DFT results

At the r²SCAN level, CdVO3 (space group Cmcm) shows a theoretical bandgap of 1.3 eV.
At the LAK level, Si (space group P6122) shows a theoretical bandgap of 1.9 eV. As measured, Si (Fd-3m) has a band gap of 1.1 eV (bulk).
According to HSE, monazite-type PbSeO4 has a theoretical bandgap of 5.1 eV. When it is measured, the band gap is 4.3 eV (powder, diffuse reflectance).
According to r²SCAN, Sm2Mg7Bi2Sb5 (space group P-3m1) (remark: 4f levels left out) has a theoretical bandgap of 0.0 eV.
According to HSE, Pt2ZrSe6 (space group P-31m) has a theoretical bandgap of 1.3 eV.
According to r²SCAN, Ba2Mn3P2O2 (space group I4/mmm) has a theoretical bandgap of 0.0 eV.
At the HSE level, LaCuS2 (space group Pa-3) shows a theoretical bandgap of 2.8 eV.
At the HSE level, LiZnAl4Sb5 (space group I-4) shows a theoretical bandgap of 1.6 eV.
At the r²SCAN level, half-Heusler HfPtPb (space group F-43m) shows a theoretical bandgap of 0.9 eV.
At the HSE level, NaReO4 (space group Cmcm) shows a theoretical bandgap of 6.1 eV.
At the GGA-PBE level, NaSr5Sn2Bi (space group Imm2) shows a theoretical bandgap of 0.6 eV.
At the r²SCAN+rVV10 level, Sr2SbI (space group R3m) shows a theoretical bandgap of 1.5 eV.
According to GGA-PBE, Ti3InO (space group Pm-3m) has a theoretical bandgap of 0.0 eV.
At the r²SCAN level, In3AlSb4 (space group I-42m) shows a theoretical bandgap of 0.5 eV.
At the DD-r²SCANH with spin-orbit coupling level, BaBeSiO4 (space group P213) shows a theoretical bandgap of 8.4 eV.
According to HSE, weberite Sr2Sb2O7 has a theoretical bandgap of 3.4 eV. When it is measured, the band gap is 3.86 eV.